DFT results

formula	space group	system	method	remark	result	measured
2H-carborundum	P63mc, hexagonal	-	DFT (PBE)	-	formation energy per atom -0.27 eV per atom	SiC (phase not stated): formation enthalpy -0.338 eV/atom (298 K)
InGa2N3	I-4m2	-1% uniaxial strain along [001]	GFN1-xTB (tight binding)	-	strain-induced change in total energy 0.350 meV/atom; axial stress under uniaxial loading (tensile positive) -0.785 GPa	-
orthorhombic TaWN2	Pmm2, orthorhombic	-0.5% biaxial strain in the (010) plane	DFT (PBEsol)	-	maximum distance from W to its first-shell neighbors 2.187 Å; strain along the (010) plane normal 0.314 %	-
orthorhombic La4N2Te3	Pnnm, orthorhombic	-	DFT (PBE)	-	conduction-band effective mass 0.66 mₑ	-
rhombohedral Sr3CoCrO6	R-3c, rhombohedral	-	PBE+U	-	cell parameter a 9.607 Å; c 10.74 Å	-
orthorhombic LiCu2VO3	Pnnm, orthorhombic	-	PBE+U	-	V/N 12.0 Å3/atom	-
Ba2ZrPbO6	P4/mmm	-	DFT (PBEsol)	doubtful	directionally averaged hole effective mass (harmonic mean) 1.034 mₑ	-
hexagonal MoReS4	P-6m2, hexagonal	-	DFT-LDA	-	density of states within about 0.2 eV of the Fermi energy 0.565 states/eV per atom	-
Zn2SSe	R3m	-	DFT (PBEsol)	-	V/N 20.8 Å3/atom	-
diamond-cubic Ge	Fd-3m	-	DFT (PBE)	-	empirically estimated Vickers hardness 6.749 GPa; speed of sound (longitudinal, polycrystalline) 4.856 km/s; speed of sound (shear waves, polycrystal) 2.976 km/s; Debye temperature (elastic) 339.6 K	Knoop hardness 7.65 GPa (diamond, 300 K), longitudinal speed of sound 5.41 km/s, transverse speed of sound 3.18 km/s (298 K, quasi-isotropic), Debye temperature 370 K (diamond, 0 K)
rock-salt scandium mononitride	-	-2.4% uniaxial strain along [110]	DFT (PBEsol)	-	D_calc 4.467 g/cm³; mean distance to the closest neighbouring atom 2.211 Å; distance from nitrogen to the closest atom in its first coordination shell 2.211 Å; maximum distance from N to its first-shell neighbors 2.243 Å; average strain perpendicular to the loading direction 0.457 %	unstrained ScN (NaCl type, Fm-3m): density 4.34 g/cm³ (298 K)
rhombohedral TiSiC2	R3m, rhombohedral	on the lattice of ZrSiC2	AM05	-	calculated smallest valence-to-conduction band gap at the same k-point 1.275 eV	-
rhombohedral GaS (gallium monosulfide)	R-3m, rhombohedral	-1.2% biaxial strain in the (0001) plane	DFT-LDA	-	calculated smallest valence-to-conduction band gap at the same k-point 1.815 eV	GaS (3-layer polytype, R-3m): band gap 2.55 eV (film, room-temperature photoluminescence)
orthorhombic CaVSi2O7	Cmcm, orthorhombic	-	r2SCAN meta-GGA	-	largest single-site spin moment (m_max) 1.050 μB	-
tetragonal Sb2OSe2	P4/nmm, tetragonal	-	MACE-MPA-0+D3(BJ) (machine-learned potential)	-	V/N 21.9 Å3/atom	-
trigonal In2GaNAs2	P3m1, trigonal	-	DFT (PBE)	-	density of states within about 0.4 eV of the Fermi energy 0.111 states/eV per atom	-
ZrTiH4	C2/m	-1% biaxial strain in the (001) plane	MACE-MPA-0 (machine-learned potential)	doubtful	strain-induced change in total energy 1.151 meV/atom; average in-plane stress (tensile positive) -2.200 GPa	-
monoclinic Nb2TiVSe8	C2/m, monoclinic	-0.75% biaxial strain in the (001) plane	DFT (PBEsol)	-	total magnetic moment per atom 0.18 μB/atom	-
Y2AgO4	I4/mmm	at 4 GPa	DFT (PBEsol)	doubtful	density of states within about 0.2 eV of the Fermi energy 0.073 states/eV per atom	-
Y2Al3BN6	Cm	-	DFT-LDA	-	calculated band gap 2.01 eV	-
PtGe	Pnma	on the lattice of NiGe	PET-OMat-S (machine-learned potential)	-	softest optical mode frequency at q = 0 (negative if unstable) 88.38 cm^-1	-
GeSiO4	P21/c	-	DFT-LDA	-	calculated band gap 2.79 eV	-
hexagonal NiFe	P-6m2, hexagonal	-	SevenNet-0 (machine-learned potential)	-	V/N 11.2 Å3/atom	NiFe (P4/mmm): volume 11.49 Å³/atom (diffraction)
trigonal InGaAlAs3	P3m1, trigonal	-	PET-OMat-S (machine-learned potential)	-	GH 32.11 GPa; Young's modulus (Voigt–Reuss–Hill average) 81.06 GPa; C11 104.2 GPa; C12 35.10 GPa; C13 29.51 GPa; C33 114.7 GPa	-